Simulation summary

PBEsol predicts that BaBiPO₆ (P312) has an ε(0) of 13.2. optB88-vdW gives Zn (C2/m) (remark: doubtful: it includes the strain energy of another functional's geometry) a ΔE vs. HCP of 14.30 meV per atom. HISS predicts that T′-phase La₂CuO₄ ((110) in-plane biaxial strain of +3%) has a volume of 14.9 A^3/atom. In experiments on unstrained La2CuO4 (Cmce), the volume is 13.58 Å³/atom (diffraction). r2SCAN predicts that MgCu₂Al (C2/m) has a volume of 13.8 A^3/atom.